First-principles data

GFN1-xTB (tight binding) run on Ga₄PAs₃ in Amm2, no. 38, +1.2% uniaxial strain parallel to [100] finished: average volume per atom = 23.7 Å³/atom
r2SCAN meta-GGA run on scandium tantalum oxide (ScTaO₄) in Cmc2₁, no. 36, at p = 15 GPa finished: average volume per atom = 11.4 Å³/atom
DFT (PBE) run on lanthanum manganese boride (La₃Mn₈B₆) in Fmmm, no. 69 finished: average volume per atom = 12.9 Å³/atom
DFT (PBE) run on MgZn5O6 in P3m1 finished: average volume per atom = 12.4 Å³/atom
DFT-LDA run on magnesium titanium oxide (MgTiO₃) in P4mm, no. 99, at p = 10 GPa finished: average volume per atom = 10.6 Å³/atom [expt.: MgTiO3 (R-3) at ambient pressure: volume 10.26 Å³/atom (diffraction)]
revTPSS run on cadmium mercury telluride (CdHgTe₂) in P6̄m2, no. 187, at p = 2 GPa finished: average volume per atom = 32.7 Å³/atom
DFT (PBE) run on barium zirconium titanium oxide (Ba₂ZrTiO₆) in Amm2, no. 38 finished: average volume per atom = 14.5 Å³/atom
SevenNet-l3i5 (machine-learned potential) run on sodium copper oxide (NaCuO) in I4/mmm, no. 139, (100) biaxial strain, ε = -1.5% finished: average volume per atom = 15.2 Å³/atom [expt.: unstrained NaCuO (I4/mmm): volume 15.27 Å³/atom (diffraction)]
DFT (PBEsol) run on Ag₅AuIn₂ intermetallic in C222, no. 21 finished: average volume per atom = 17.7 Å³/atom
rev-vdW-DF2 run on Re4S5SeTe2 in P3m1, at 2 GPa finished: average volume per atom = 19.0 Å³/atom
GFN1-xTB (tight binding) run on zirconium molybdenum sulfide (ZrMoS₅) in I4mm, no. 107, at p = 6 GPa finished: average volume per atom = 22.6 Å³/atom
DFT (PBEsol) run on Nb₄PtZn intermetallic in C2/m, no. 12 finished: average volume per atom = 16.7 Å³/atom